Benchmark for La6Ni6P17 (I-43m)

### Debye temperature
| source | value | notes |
|---|---|---|
| r²SCAN | 434 K | calculated |
| expt. | 380 K | polycrystal, calorimetric, adiabatic calorimetry |

### Lattice constant a
| source | value | notes |
|---|---|---|
| GGA-PBE | 10.19 Å | calculated |
| expt. | 10.174 Å | 295 K, powder X-ray diffraction |
| expt. | 10.169 Å | X-ray diffraction |

### Band gap
| source | value | notes |
|---|---|---|
| r²SCAN | 0.00 eV | calculated |
| expt. | 0 eV | a metal, no gap |